In2SSe2 (space group P3m1), under 6 GPa pressure by r2SCAN+D4 (remark: doubtful: so small a gap may close between the k-points) → theoretical band gap 0.05 eV
Hf2ZrNbO8 (space group Pmm2), +1.5% (001) biaxial strain by DFT-PBE → theoretical band gap 0.00 eV
Ta2O5 (space group Pmmn) by WC → theoretical band gap 2.01 eV [experimental value: Ta2O5 (phase not stated): band gap = 4.0 eV (approximate)]
MoSTe (space group P-3m1), +1.6% biaxial strain in the (0001) plane, other dimensions held by PBE+D3(BJ) (remark: doubtful: the gap is so narrow that the bands may be crossed or inverted) → theoretical band gap 0.04 eV
ordered W0.5Mo0.5N (space group C2/m), +0.8% strain applied along the [010] axis by DFT-PBE → theoretical band gap 0.00 eV
chalcopyrite ZnSiAs2 by DFT-HSE06 → theoretical band gap 1.79 eV [experimental value: band gap = 1.74 eV (experimental pseudodirect gap quoted from Landolt-Börnstein)]
CaPbTi2O6 (space group P4/mmm) by DFT-PBE → theoretical band gap 1.88 eV
NaInCl4 (space group R-3m), under 1.5 GPa pressure by DFT (LDA) → theoretical band gap 1.71 eV